{"formula": "Ni3Sn-type AlLa3(30-31) slab", "xc": "r²SCAN", "surface energy per unit area [J/m^2]": 0.85}
{"formula": "delafossite CuScO2", "sg": "R-3m", "xc": "HSE06", "formation enthalpy [eV atom⁻¹]": -2.53}
{"formula": "ZnErCsSe3", "sg": "Cmcm, no. 63", "xc": "HSEsol", "static k value": 10.6}
{"formula": "rock-salt zirconium carbide", "experiment": "resistivity 43 μΩ cm (before irradiation)", "xc": "r²SCAN", "resistivity ρ at 300 K [μΩ-cm]": 18.2}
{"formula": "La4P2Br3", "sg": "P-3m1, no. 164", "xc": "PBEsol with the coupling to phonons", "electronic specific heat coefficient γ [mJ/(mol K²)]": 16.20}
{"formula": "CuPt-ordered Ga2AsP", "xc": "r2SCAN, without spin-orbit coupling, at 300 K", "conduction-band density of states effective mass [m₀]": 0.19, "density of states effective mass of holes mdh [m₀]": 0.90}
{"formula": "Bi8Pd3Rh", "sg": "P2/m, no. 10", "xc": "isotropic Eliashberg theory in r2SCAN", "isotropic Eliashberg Tc (r2SCAN) [K]": 0.2}
{"formula": "Al4InTi5(111) slab", "sg": "P4/mmm, no. 123", "xc": "r²SCAN", "surface energy per unit area [J/m^2]": 1.75}
{"formula": "NbCaO3", "sg": "Pnma, no. 62", "xc": "r²SCAN", "phonon-limited resistivity at 300 K along the most conductive direction (r2SCAN, with any spin-orbit correction) [μΩ-cm]": 20.37}
{"formula": "chalcopyrite CdSiAs2", "sg": "I-42d", "xc": "HSE06 with spin-orbit coupling where it matters, at 300 K", "m*_DOS,e (HSE06) [m₀]": 0.09}
{"formula": "Cu2SrAs2", "sg": "I4/mmm, no. 139", "xc": "r2SCAN+rVV10", "ωp,mid/ωp,max (principal values)": 1, "solar absorptance αs (flat surface) [%]": 52, "T_vis (daylight, 10 nm thick film) [%]": 50, "plasmonic figure of merit −ε′/ε″ at 633 nm": 0.20, "optical reflectivity at a wavelength of 633 nm [%]": 41, "polarization-dependent reflectance difference (633 nm) [points]": 51}
{"formula": "1T-germanium ditelluride", "xc": "r2SCAN+rVV10", "formation enthalpy [eV atom⁻¹]": 0.08}
{"formula": "orthorhombic perovskite yttrium scandate", "experiment": "YScO3 (amorphous): band gap 6.0 eV (film)", "xc": "HSE06", "computed Eg [eV]": 6.33}
{"formula": "barium metaniobate(112) slab", "sg": "C222_1, no. 20", "xc": "r²SCAN", "surface energy per unit area [J/m^2]": 1.00}
{"formula": "Sn3SrTe4", "sg": "R-3m, no. 166", "xc": "r2SCAN+rVV10", "volume [Å³ per atom]": 33.2}
{"formula": "In3Pd2Ba", "sg": "Cmcm, no. 63", "xc": "r2SCAN, for the best-conducting or the mean polarisation", "Epl of the lowest plasmon mode (best-conducting or average polarization) [eV]": 10.51}
{"formula": "Ga2Mg2Te5(0001) slab", "sg": "P-3m1, no. 164", "xc": "r²SCAN", "IP [eV]": 4.75}
{"formula": "HgCaO2", "sg": "R-3m, no. 166", "case": "temperature: 300, mass of: Hg, mass: 112.4", "xc": "Boltzmann equation in r2SCAN, with Hg's mass set to 112.4", "Tr(κph)/3 at T = 300 K from the phonon Boltzmann equation at the r2SCAN level, with one atomic species assigned a different mass [W/mK]": 18.12, "phonon thermal conductivity κph in the highest-κ direction at 300 K, from the Boltzmann equation with r2SCAN and a modified mass for one element [W/mK]": 23.20, "κ_lat along the lowest-conductivity axis (T = 300 K, BTE, r²SCAN, mass of one atomic species changed) [W/mK]": 15.58, "κL,max/κL,min at 300 K (r²SCAN, BTE, mass of one element modified)": 1.49, "direction-averaged κL at 300 K without isotope scattering (r2SCAN phonon BTE, modified atomic mass for one element) [W/mK]": 18.35, "average phonon linewidth-to-frequency ratio at 300 K from the r2SCAN Boltzmann transport equation with the mass of one element modified [%]": 2.04}
{"formula": "scheelite strontium tungstate", "experiment": "formation enthalpy -1639 kJ/mol, or -2.832 eV/atom (298 K, Barin's thermochemical tables)", "xc": "r²SCAN", "formation enthalpy [eV atom⁻¹]": -2.89}
{"formula": "magnesium sulfide", "sg": "F-43m, no. 216", "xc": "HSE06", "computed direct band gap [eV]": 4.57}
{"formula": "α-potassium nitrate", "sg": "Pnma, no. 62", "experiment": "volume 15.96 Å³/atom (298 K, diffraction)", "xc": "r2SCAN+rVV10", "volume [Å³ per atom]": 14.9}
{"formula": "Cu3CsO2", "sg": "P-3m1, no. 164", "xc": "Boltzmann equation in the hybrid HSE06", "remark": "relaxed again to a volume 8% larger than its try's", "mean phonon Γ/ω (HSE06, 300 K) [%]": 10.8}
{"formula": "Y3ThBi4", "sg": "Cmmm", "xc": "r2SCAN+rVV10", "magnetic moment [μB per atom]": 0.00}
{"formula": "V2In2O7", "sg": "Fd-3m, no. 227", "xc": "HSE06", "computed Eg [eV]": 1.93}